First-principles data

| Crystal | Symmetry | Case | Theory | Result | lab value |
|---|---|---|---|---|---|
| Cr3Rh13 | Amm2 | - | WC | electronic density of states near the Fermi level (within about 0.4 eV) 1.149 states/eV per atom; near-E_F spin polarization 11.48 %; maximum atom-resolved spin moment 1.559 μ_B | - |
| WMg6O8 | Fm-3m, cubic | - | PBEsol | electronic density of states near the Fermi level (within about 0.4 eV) 0.470 states/eV per atom; isotropic shear modulus μ (Hill approximation) 93.80 GPa; VRH-averaged elastic modulus E 229.2 GPa; stiffness matrix element C11 241.9 GPa; stiffness matrix element C12 84.84 GPa; stiffness matrix element C44 105.6 GPa | - |
| V8N | P42/mnm, tetragonal | - | optB86b-vdW | electronic density of states near the Fermi level (within about 0.4 eV) 1.044 states/eV per atom | - |
| TiZrSi4 | P-1, triclinic | [100]–[010] shear strain: +1.5% | vdW-DF3-opt2 | electronic density of states near the Fermi level (within about 0.4 eV) 0.307 states/eV per atom | - |
| MgZrIrCo | P-43m | - | TASK | electronic density of states near the Fermi level (within about 0.4 eV) 0.484 states/eV per atom; near-E_F spin polarization -36.37 %; maximum atom-resolved spin moment 1.440 μ_B | - |
| Ni3CuAg6Ru6 | Fmm2, orthorhombic | [001]–[100] shear strain: +6.75% | HSE06 | electronic density of states near the Fermi level (within about 0.4 eV) 0.594 states/eV per atom | - |
| Ga5Mn2 | P4/mbm, tetragonal | +3.6% equibiaxial strain in (110), other strain components zero | PBEsol | electronic density of states near the Fermi level (within about 0.4 eV) 0.478 states/eV per atom; near-E_F spin polarization -11.16 %; maximum atom-resolved spin moment 2.434 μ_B; mean in-plane stress (negative in compression) 8.388 GPa | unstrained Ga5Mn2 (P4/mbm): ordered moment = 1.777 μB (for Mn, neutron diffraction) |
| TiPt | Pnma, orthorhombic | - | rVV10 | electronic density of states near the Fermi level (within about 0.4 eV) 0.902 states/eV per atom | - |
| cupric sulfide (CuS) | P3m1, trigonal | - | LDA | electronic density of states near the Fermi level (within about 0.4 eV) 0.787 states/eV per atom | - |
| C24H12Cl4N4O2S8 | P-1, triclinic | at a pressure of 2 GPa | HSE06+D3(BJ) | electronic density of states near the Fermi level (within about 0.4 eV) 0.056 states/eV per atom | - |
| Fe5CoGa2 | Pbam | - | GAM | electronic density of states near the Fermi level (within about 0.4 eV) 0.677 states/eV per atom; near-E_F spin polarization -53.83 %; maximum atom-resolved spin moment 2.618 μ_B | - |
| AlNiPt2Co2 | C2/m, monoclinic | ferromagnetic alignment | vdW-DF2 | electronic density of states near the Fermi level (within about 0.4 eV) 1.217 states/eV per atom; near-E_F spin polarization -57.77 %; maximum atom-resolved spin moment 1.609 μ_B | - |
| gallium(III) antimonide (GaSb) | Pa-3, cubic | - | HSE06 | electronic density of states near the Fermi level (within about 0.4 eV) 0.078 states/eV per atom | - |
| Pd11Zr9 | I4/m, tetragonal | at a pressure of 8 GPa | PBEsol | electronic density of states near the Fermi level (within about 0.4 eV) 0.850 states/eV per atom | - |
| SbB7P6As2 | P3m1, trigonal | - | r2SCAN | electronic density of states near the Fermi level (within about 0.4 eV) 0.060 states/eV per atom | - |
| In3ZnMg2Sr2Si4 | Cm, monoclinic | - | r2SCAN | electronic density of states near the Fermi level (within about 0.4 eV) 0.231 states/eV per atom | - |
| LiAuMn | I4mm, tetragonal | uud spin arrangement | N12 | electronic density of states near the Fermi level (within about 0.4 eV) 0.647 states/eV per atom; near-E_F spin polarization -12.56 %; maximum atom-resolved spin moment 3.729 μ_B; energy relative to the solution from a ferromagnetic initial guess 72.85 meV per Mn atom | - |
| Li2Sn3PbTe6 | C2/m | on the lattice of Li2Sn3GeTe6 | r2SCAN | electronic density of states near the Fermi level (within about 0.4 eV) 0.325 states/eV per atom | - |
| Ni9Rh2Cr | P4/mmm, tetragonal | - | LDA | electronic density of states near the Fermi level (within about 0.4 eV) 1.847 states/eV per atom; near-E_F spin polarization 7.46 %; maximum atom-resolved spin moment 1.736 μ_B | - |
| MnAg3 | P4/mmm | +1.2% shear strain between [110] and [001] | PBEsol | electronic density of states near the Fermi level (within about 0.4 eV) 0.585 states/eV per atom; maximum atom-resolved spin moment 4.020 μ_B; strain energy E_s 0.442 meV atom⁻¹; τ 0.720 GPa | - |
| Hf3TiBi2As2 | P3m1 | - | HSE06 | electronic density of states near the Fermi level (within about 0.4 eV) 0.273 states/eV per atom | - |
| Al12Rh3Ir | Imm2, orthorhombic | - | SCAN+rVV10 | electronic density of states near the Fermi level (within about 0.4 eV) 0.218 states/eV per atom | - |
| molybdenum monophosphide (MoP) | P63/mmc, hexagonal | - | LDA | electronic density of states near the Fermi level (within about 0.4 eV) 0.425 states/eV per atom | - |
| Sc4Hf2TlIn | P4/mmm | +1.5% biaxial strain in the (001) plane | HSE06 | electronic density of states near the Fermi level (within about 0.4 eV) 0.777 states/eV per atom; strain energy E_s 2.057 meV atom⁻¹; mean in-plane stress (negative in compression) 0.945 GPa | - |